First-principles data

rhombohedral perovskite KNbO3 by r²SCAN -> volume per atom 13.0 Å³ per atom [observed: KNbO3 (P4mm): volume = 12.98 Å³/atom (diffraction)]
LaNi4Pt(110) surface (F-43m) by r²SCAN (remark: on (110), O next to La and Ni, H to La and Pt) -> dissociation barrier of adsorbed H2O (r2SCAN) 0.05 eV, r²SCAN transition state energy for dissociative chemisorption of H2O -0.752 eV
MnTiO3-I, neutral vacant O site (Va_O), O-rich chemical potentials by r²SCAN -> ΔEf 5.86 eV
rock-salt ZrSe (Fm-3m), treated as non-magnetic by r²SCAN -> volume per atom 20.5 Å³ per atom